Computed values

1. CrCu2S4, sheet: HISS conduction band minimum below the vacuum level 4.7 eV
2. CuBS2 [I-42d], Ni_B, substitution level 1/10: TM net spin magnetisation per cell 2.925 μB, largest atomic spin magnetic moment 1.190 μB
3. MoW2Ta3 [P3m1], (11-20) surface plane, 9.1 Å thick: HSE06 hybrid DFT calculated E_gap 0.0 eV
4. Mo2FeCsO8 [P-3]: r2SCAN meta-GGA (remark: not the ground state) lattice parameter a 5.718 angstrom, c-axis length 7.997 angstrom
5. Cs2RbInI4 [P2/m], neutral Cs-on-Rb antisite, 32-atom cell, from the pure elements: r2SCAN meta-GGA ΔE_f 0.0 eV
6. Bi2FeMgO6 [R3], As_Bi (site 2 of 2), substitution level 1/8: HSE06 hybrid DFT (remark: doubtful: the run may have ended in a false, metastable or unconverged electronic or spin state) substitutional energy -2.0 eV
7. PtSn4Se10 [P-3m1]: HSE06 hybrid DFT calculated widest gap in the density of states around E_F 0.505 eV, calculated energy of the lowest unoccupied state relative to the highest occupied state 0.505 eV
8. Pb3S2Se [Immm], (100) surface plane, 4.2 Å thick: LAK ionization energy 4.9 eV
9. AuAgMg4Ba2Si2 [Amm2]: r2SCAN meta-GGA calculated density 4.916 g cm⁻³, mean nearest-neighbor separation 2.847 angstrom, lattice parameter a 6.483 angstrom, unit cell dimension b 6.489 angstrom, c-axis length 11.77 angstrom, average distance from Au to its 5 nearest neighbors 2.773 angstrom
10. Fe2PtPdNi2 [P4/mmm], (101) surface, 10.2 Å film: r2SCAN meta-GGA specific surface energy 2.0 J/m^2
11. stannite-type SnZnCu2Se4, Hf_Sn, substitution level 1/5: LC-ωPBE calculated widest gap in the density of states around E_F 5.688 eV, calculated energy of the lowest unoccupied state relative to the highest occupied state 5.688 eV; vs experiment: undoped SnZnCu2Se4 (I-4): band gap = 1.0 eV
12. Hf3Nb3GeSi2 [P-62m]: SevenNet-l3i5 (machine-learned potential) E_f -0.5 eV/atom
13. InSe, (001) film, thickness ≈ 9 Å, Ga substituted for the outermost In: DFT-LDA electronic density of states near the Fermi level (within about 0.2 eV) 0.412 states/eV per atom
14. ZnAgPd3 [C2/m]: N12 electronic density of states near the Fermi level (within about 0.2 eV) 0.362 states/eV per atom
15. gamma′-AlNi3 [Pm-3m], (311) surface plane, 4.2 Å thick: DFT (PBEsol) specific surface energy 2.7 J/m^2
16. TaMo3SeS5Te2 [Cm]: PET-OMAD-S (machine-learned potential) (remark: doubtful: it includes the strain energy of another functional's geometry) E_f -0.8 eV/atom